Simulation summary

ordered SrZn₀.₇₅Hg₀.₂₅O₂ (R3̄m) by DFT-PBEsol → V/N 19 Å³ per atom
inverse perovskite Ba₃PbO by r2SCAN+D3(BJ) → V/N 33 Å³ per atom; vs lab value: volume = 32.54 Å³/atom (diffraction)
yttrium silicide Y₃Si (Pnma) by SevenNet-l3i5 (machine-learned potential) → V/N 28 Å³ per atom
IrPd5 (P-6m2) by DFT-r2SCAN → V/N 15 Å³ per atom
W₃P₂N (P6̄2c) by SevenNet-l3i5 (machine-learned potential) → V/N 13 Å³ per atom
TaMo₃ intermetallic (C2/m) by EAM (force field) → V/N 16 Å³ per atom
K4Cu2SbBi (Amm2) by N12 → V/N 33 Å³ per atom
Be₃Se₂S (C2/m) by PET-OMat-S+D3(BJ) (machine-learned potential) → V/N 17 Å³ per atom
α-quartz GeO2 (P3221) by DFT-r2SCAN → V/N 14 Å³ per atom; vs lab value: volume = 13.53 Å³/atom (diffraction)
Cd5ZnS4Te2 (Pmm2) by Stillinger-Weber (force field) → V/N 27 Å³ per atom
magnesium germanium nitride (P2₁/c) by PET-OMat-S+D3(BJ) (machine-learned potential) → V/N 12 Å³ per atom
Ca2Mg4Zn (R-3m) by DFT-PBEsol → V/N 25 Å³ per atom
In₂B₂As₃Sb (Cm) by DFT-r2SCAN → V/N 21 Å³ per atom
ordered Ti₂HfIr₂CoAl₁.₅Ga₀.₅ (Fmm2) by DFT-HSE06 → V/N 15 Å³ per atom
gold tin indium selenide AuSnInSe₃ (Cmcm) by r2SCAN+D3(BJ)-ATM → V/N 25 Å³ per atom
ordered Cs₀.₇₅Rb₀.₂₅ScS₂ (R3m) by MACE-MPA-0 (machine-learned potential) → V/N 26 Å³ per atom